Calculated properties

When V₂Ag₄O₇ (Pbca) is calculated with revPBE+D3, the atomic volume is 14 A^3/atom.
When alpha-CdSO₄ is calculated with r2SCAN+D3, the formation energy from the elements is -1.6 eV atom⁻¹. Experimentally, CdSO4 (Pmn21) has a formation enthalpy of -933 kJ/mol (orthorhombic, 298 K).
We ran r2SCAN+rVV10 with independent particles and HSE06's gap, where absorption reaches 1 per μm on rocksalt CaSe (Fm3̄m) (on the r2SCAN+rVV10 structure) (remark: by direct transitions alone, 1.05 eV above the indirect gap) and found that its calculated optical bandgap (E_g^opt) is 4.01 eV. Measurements on it find a band gap of 3.85 eV.
We ran vdW-DF2 on Mn₂SiO₄ (Pnma) (remark: in its own antiferromagnetic order) and found that its magnetic moment per atom is 0.0 μB per atom.
When YAP (AlYO₃) is calculated with RPBE, the unit-cell edge length a is 5.431 Å, the b is 7.505 Å and the c-axis lattice parameter is 5.252 Å. Experimentally, AlYO3 (Pnma) has a = 3.68 Å (perovskite, cubic or pseudocubic cell, on the paper's own axes).
We ran PBE on mullite-type Fe₄Bi₂O₉ and found that its unit-cell edge length a is 8.045 Å, its b is 8.593 Å and its c-axis lattice parameter is 6.060 Å. When it is measured, a = 7.905, b = 8.428, c = 6.005 Å (diffraction, on the paper's own axes).
When Heusler Mn2VGa (Fm-3m) is calculated with B3LYP, the unit-cell edge length a is 6.245 Å. As measured, it has a = 5.914 Å (polycrystal, powder XRD).
We ran r2SCAN0 on ErPdBi (F-43m) and found that its unit-cell edge length a is 6.600 Å. In the lab, ErPdBi (F-43m) shows a = 6.595 Å (300 K, powder X-ray diffraction).
We ran PBE on BaLa2In2S7 (Pbam) and found that its unit-cell edge length a is 11.718 Å, its b is 12.540 Å and its c-axis lattice parameter is 4.094 Å.
We ran optB88-vdW on HgF₂ (Fm3̄m) and found that its unit-cell edge length a is 5.602 Å. In experiments on HgF2 (Fm-3m), a = 5.54 Å (fluorite type).
When Ta₂Sn₂O₇ (Fd3̄m) is calculated with HSE06+D3, the unit-cell edge length a is 10.555 Å. When it is measured, a = 10.57 Å (sukulaite).
We ran HSE06 on BiTeI (P3m1) (on the r2SCAN+rVV10 structure) (remark: on the structure from r²SCAN+rVV10, of the electrons alone, at long wavelengths) and found that its index of refraction (n) is 3.20 and its birefringence magnitude is 0.776.
When beta-AlLi (on the r2SCAN structure) is calculated with RPA, the formation energy from the elements is -0.2 eV atom⁻¹. When it is measured, the formation enthalpy is -48.1 kJ/mol (298 K).
When alpha-Sn₂Pd is calculated with PBE, the unit-cell edge length a is 6.593 Å and the c-axis lattice parameter is 24.873 Å. Experiment gives it a = 6.492, c = 24.363 Å (tetragonal, powder XRD).
We ran RPBE on GdNi (Cmcm) and found that its atomic volume is 21 A^3/atom. Experimentally, it has a volume of 20.62 Å³/atom (diffraction).
We ran r2SCAN+rVV10 on EuRu4Sb12 (Im-3) and found that its cohesive energy is 4.06 eV atom⁻¹.
We ran BEEF-vdW on alpha-GeSe (Pnma) and found that its atomic volume is 26 A^3/atom. When it is measured, the volume is 22.57 Å³/atom (diffraction).
We ran HSEsol on K2Hg(CN)4 (Fd-3m) and found that its formation energy from the elements is 0.1 eV atom⁻¹. In experiments on it, the formation enthalpy is -32.2 kJ/mol.
We ran G0W0 from r2SCAN on Rb3Ta2AsS11 (Cc) (on the r2SCAN+rVV10 structure) and found that its calculated bandgap is 3.3 eV. Experimentally, Rb3Ta2AsS11 (Cc) has an optical gap of 2.21 eV (powder, electronic absorption spectroscopy).
When Sn₄Ba₈S₁₅ (Pca2₁) is calculated with r2SCAN, the unit-cell edge length a is 28.921 Å, the b is 8.612 Å and the c-axis lattice parameter is 25.574 Å.
We ran r2SCAN0 on cubic Hf₃N₄ (I4̄3d) and found that its C33 is 426 GPa, its C44 is 114 GPa and its C66 is 114 GPa.
We ran vdW-DF3-opt2 on NdGaO3 (Pnma) (remark: without LO-TO splitting) and found that its maximum zone-center phonon frequency (no LO-TO splitting) is 659 1/cm.
When Cs₃As (P6₃cm) is calculated with rev-vdW-DF2, the atomic volume is 46 A^3/atom. Measurements on Cs3As (P63cm) find a volume of 46.77 Å³/atom (293 K, diffraction).
We ran PBE on α-MoO₃ (remark: it relaxed far from the starting structure) and found that its formation energy from the elements is -1.9 eV atom⁻¹. In experiments on it, the formation enthalpy is -745.6 kJ/mol (MoO3 type, 298 K).
We ran PBE+D3 on W5B21 (P63/m) (remark: in the model cell's axes, which needn't be the real crystal's) and found that its C11 is 636 GPa, its C12 is 113 GPa, its C13 is 152 GPa, its C33 is 554 GPa, its C44 is 273 GPa and its C66 is 262 GPa.
We ran revTPSS on YbB6 (Pm-3m) and found that its magnetic moment per atom is 0.0 μB per atom.
When chalcopyrite MnGeAs₂ is calculated with r2SCAN+D3, the calculated bandgap is 1.1 eV.
When Cu₂Cs₃I₅ (Pnma) is calculated with r2SCAN+D3, the unit-cell edge length a is 10.150 Å, the b is 11.619 Å and the c-axis lattice parameter is 14.224 Å. Experiment gives it a = 10.147, b = 11.675, c = 14.386 Å (diffraction, on the paper's own axes).
We ran BLYP on CsBiGeS4 (P21/c) and found that its atomic volume is 35 A^3/atom. Measurements on CsBiGeS4 (P21/c) find a volume of 28.72 Å³/atom (153 K, diffraction).
When KB₆ (Pm3̄m) is calculated with HSE06, the unit-cell edge length a is 4.207 Å. Experiment gives it a = 4.232 Å (CaB6 type, 300 K, X-ray diffraction).
When D019 InSc₃ is calculated with HSE06+D3, the atomic volume is 22 A^3/atom. In the lab, it shows a volume of 23.13 Å³/atom (diffraction).
We ran optB88-vdW on Heusler Pd₂LiGe (Fm3̄m) and found that its atomic volume is 14 A^3/atom.